Calculated properties

Compound & Symmetry & System & Functional & V/N [Å^3/atom] & experiment \\
\hline
SrNbB₄ & No. 191 & - & PBE & 11.2 & - \\
Ca₃O(OH)₄ & No. 166 & - & vdW-DF-cx & 11.0 & - \\
ZrReSi & No. 189 & - & r2SCAN & 16.0 & - \\
Li3SbS4 & P-43m & - & r²SCAN+rVV10 & 27.6 & - \\
Ca₃Cu₇Al₂ & No. 12 & no spin & r2SCAN & 16.6 & - \\
YOBr & No. 129 & - & rev-vdW-DF2 & 20.4 & - \\
IrTe₂ & No. 2 & - & r2SCAN & 25.2 & IrTe2 (C2): volume = 23.77 Å³/atom (100 K, diffraction) \\
YAgPb & No. 189 & - & r2SCAN & 24.6 & - \\
TiSe₂ & No. 164 & - & PBE & 24.4 & volume = 21.60 Å³/atom (diffraction) \\
ScAl₂BC₃ & No. 194 & - & r2SCAN & 12.6 & - \\
Ra₂ZnAs₂ & No. 72 & - & r²SCAN+rVV10 & 32.4 & - \\
BaSrPdHg & No. 216 & - & r²SCAN+rVV10 & 29.6 & - \\
RbAuTe & P63/mmc & - & PBE & 35.2 & volume = 32.81 Å³/atom (diffraction) \\
RbTh₃As₄ & No. 166 & - & PBE & 30.7 & - \\
CaNiGe₃ & No. 107 & - & r²SCAN+rVV10 & 17.9 & - \\
ThS₂ & No. 225 & - & r²SCAN+rVV10 & 24.6 & ThS2 (Pnma): volume = 22.29 Å³/atom (diffraction) \\